Computed values

## NaAlP₂Se₆ (space group C2, no. 5), sheet, 1-layer slab
rVV10 results
formation energy: -0.39 eV per atom

## BiSb3Se6 (space group P21/m)
MS1 results
remark: doubtful: it includes the strain energy of another functional's geometry
formation energy: -0.22 eV per atom

## HfTi₂Ir₂PdZnIn₂ (space group Amm2, no. 38)
MS2 results
remark: doubtful: it includes the strain energy of another functional's geometry
formation energy: -0.59 eV per atom

## Au₂Cu (space group Pnma, no. 62)
DFT-r2SCAN results
remark: doubtful: it includes the strain energy of another functional's geometry
formation energy: -0.03 eV per atom

## 4Ha-tantalum(IV) selenide, sheet, 1-layer slab
HSE06+D3(BJ) results
remark: doubtful: it includes the strain energy of another functional's geometry
formation energy: -0.74 eV per atom

## YMn3Al3GaO12 (space group R-3)
DFT-HSE06 results
remark: not the ground state
formation energy: -2.60 eV per atom

## CuAu₃In₅Sn₃ (space group Cm, no. 8)
DFT-HSE06 results
formation energy: -0.16 eV per atom

## Rh₂MoO₆ (space group P4₂/mnm, no. 136)
DFT-PBEsol results
formation energy: -1.32 eV per atom

## MgIn₂Se₂Te₂ (space group C2, no. 5)
r2SCAN+D4 results
remark: doubtful: it includes the strain energy of another functional's geometry
formation energy: -0.76 eV per atom

## Cu2ZnGeTe2Se2 (space group Fmm2)
DFT-HSE06 results
remark: doubtful: it includes the strain energy of another functional's geometry
formation energy: -0.37 eV per atom

## Ga₅N₃Se₂S (space group Pmm2, no. 25)
PET-OMAD-S (machine-learned potential) results
formation energy: -0.45 eV per atom

## Ti₅Ru₃ (space group P4/mmm, no. 123)
SOGGA results
remark: doubtful: it includes the strain energy of another functional's geometry
formation energy: -0.57 eV per atom

## YLuO₃ (space group R-3, no. 148)
MACE-MPA-0 (machine-learned potential) results
formation energy: -3.75 eV per atom

## Ti₃PtO (space group I4/mcm, no. 140)
SevenNet-l3i5 (machine-learned potential) results
formation energy: -1.45 eV per atom

## TiNiAl₃ (space group Cmcm, no. 63)
MACE-MPA-0 (machine-learned potential) results
remark: doubtful: it relaxed to a cell whose proportions differ from the given one's by over 8%
formation energy: -0.28 eV per atom

## Pt₂Cu₃ (space group P4₂/m, no. 84)
DFT-r2SCAN results
formation energy: -0.12 eV per atom

## Hf₄FeGa (space group P4/mcc, no. 124)
DFT-PBEsol results
formation energy: -0.31 eV per atom

## MgNi2In4 (space group R-3m)
DFT (LDA) results
remark: doubtful: it includes the strain energy of another functional's geometry
formation energy: -0.13 eV per atom

## monoclinic AgCNS
DFT-PBEsol results
formation energy: 0.26 eV per atom
expt.: formation enthalpy 88 kJ/mol (298 K)

## ordered In₀.₅Ga₁.₅NSb (space group Cm, no. 8)
DFT-r2SCAN results
formation energy: -0.01 eV per atom

## LiMnCl₃ (space group R-3, no. 148)
SCAN results
remark: doubtful: it includes the strain energy of another functional's geometry
formation energy: -1.78 eV per atom

## VSn₃SSe₇ (space group Pm, no. 6), sheet, 1-layer slab
rVV10 results
formation energy: -0.28 eV per atom

## Co₄In₃Sn₄Pb (space group Amm2, no. 38)
DFT-PBEsol results
formation energy: -0.04 eV per atom

## Zr5C2N3 (space group I4/mmm)
DFT-PBEsol results
formation energy: -1.55 eV per atom